According to SevenNet-l3i5 (machine-learned potential), AlAg in P$\bar{3}$m1 has an atomic volume of 17.0 Å³ per atom. Measurements on AlAg (R-3m) find a volume of 17.18 Å³/atom (diffraction).
At the PET-MAD-S 1.6 (machine-learned potential) level, antifluorite dilithium telluride shows an atomic volume of 22.8 Å³ per atom. Experimentally, it has a volume of 22.93 Å³/atom (diffraction).
At the PBEsol level, tetragonal lanthanum carbide shows an atomic volume of 16.5 Å³ per atom. Measurements on it find a volume of 16.95 Å³/atom (diffraction).
According to PET-OMat-S+D3(BJ) (machine-learned potential), YKS$_2$ in R$\bar{3}$m (pressurized to 4 GPa) has an atomic volume of 23.4 Å³ per atom. Experiment gives YKS2 (R-3m) at ambient pressure a volume of 25.54 Å³/atom (293 K, diffraction).
At the PBEsol level, half-Heusler NiScSb (uniaxial strain ε = +1.2% along [001]) shows an atomic volume of 18.4 Å³ per atom.
According to PBEsol, VNbN2 in P-6m2 has an atomic volume of 9.4 Å³ per atom.
At the LDA level, rock-salt calcium monoselenide shows an atomic volume of 24.4 Å³ per atom.
At the PBEsol level, In$_2$Au in Fm$\bar{3}$m (uniaxial strain ε = -2% along [110]) shows an atomic volume of 23.1 Å³ per atom. Measurements on unstrained In2Au (Fm-3m) find a volume of 22.91 Å³/atom (diffraction).
At the PBE+rVV10L level, Ti2AgAl in P3m1 shows an atomic volume of 16.9 Å³ per atom.
At the PBEsol level, cubic trilithium antimonide shows an atomic volume of 17.1 Å³ per atom. Experimentally, it has a volume of 17.64 Å³/atom (diffraction).
At the r²SCAN level, strontium diiodide in Fm$\bar{3}$m shows an atomic volume of 43.3 Å³ per atom. Experimentally, SrI2 (Pbca) has a volume of 41.18 Å³/atom (diffraction).
According to r²SCAN, AlRu$_2$Nb in Fm$\bar{3}$m (pressurized to 3 GPa) has an atomic volume of 14.5 Å³ per atom. Measurements on AlRu2Nb (Fm-3m) at ambient pressure find a volume of 14.43 Å³/atom (diffraction).
At the PBEsol level, dimagnesium silicide in Fm$\bar{3}$m (uniaxial strain ε = +3% along [001]) shows an atomic volume of 21.5 Å³ per atom. Experiment gives unstrained Mg2Si (Fm-3m) a volume of 21.22 Å³/atom (diffraction).
At the GFN1-xTB (tight binding) level, L12 trinickel silicide (pressurized to 3 GPa) shows an atomic volume of 12.1 Å³ per atom.
At the r²SCAN level, Nb$_3$Sb in Pm$\bar{3}$n (uniaxial strain ε = -2.4% along [001]) shows an atomic volume of 18.2 Å³ per atom. Experimentally, unstrained Nb3Sb (Pm-3n) has a volume of 18.19 Å³/atom (diffraction).
At the rigid-ion Morse (force field) level, SnGeO$_4$ in I$\bar{4}$m2 shows an atomic volume of 11.7 Å³ per atom.
According to PBE+D3(BJ), dipotassium monosulfide in Fm$\bar{3}$m has an atomic volume of 33.3 Å³ per atom. As measured, it has a volume of 33.65 Å³/atom (diffraction).
According to PET-OMAD-S (machine-learned potential), L21 AlPd$_2$Sc has an atomic volume of 15.7 Å³ per atom.
According to PBEsol, BInN$_2$ in I$\bar{4}$2d has an atomic volume of 9.6 Å³ per atom.
According to r²SCAN, metallic silver ((001) biaxial strain, ε = -2%) has an atomic volume of 17.1 Å³ per atom. In the lab, unstrained Ag (Fm-3m) shows a volume of 16.87 Å³/atom (diffraction).
According to revPBE, NaNCO in R3m has an atomic volume of 16.1 Å³ per atom. When NaNCO (R3m) is measured, the volume is 13.93 Å³/atom (diffraction).
At the PBEsol level, L12 yttrium trialuminide shows an atomic volume of 18.8 Å³ per atom.
At the PBE level, hexagonal close-packed zinc metal shows an atomic volume of 15.3 Å³ per atom. In the lab, it shows a volume of 15.21 Å³/atom (diffraction).
According to PET-OMAD-S (machine-learned potential), VNb in Pm$\bar{3}$m has an atomic volume of 15.3 Å³ per atom.
According to PBE, ε-trinickel nitride has an atomic volume of 9.9 Å³ per atom.
According to PBE, NaKF$_2$ in P4/mmm has an atomic volume of 17.0 Å³ per atom.
According to PET-OMat-S (machine-learned potential), ScKO$_2$ in R$\bar{3}$m has an atomic volume of 14.1 Å³ per atom.
At the WC level, fluorite CdF2 in Fm-3m (at 12 GPa) shows an atomic volume of 12.0 Å³ per atom. Measurements on CdF2 (Fm-3m) at ambient pressure find a volume of 13.03 Å³/atom (diffraction).
At the SCAN level, NiAs-type NiBi in P63/mmc shows an atomic volume of 19.1 Å³ per atom.
According to r²SCAN, Zr$_2$VN$_3$ in I4/mmm (remark: not the ground state; doubtful) has an atomic volume of 11.4 Å³ per atom.
According to rigid-ion Morse (force field), Zn$_3$MgO$_4$ in Pm$\bar{3}$m has an atomic volume of 9.2 Å³ per atom.
At the PBE level, PbAg$_3$ in Pm$\bar{3}$m shows an atomic volume of 20.7 Å³ per atom.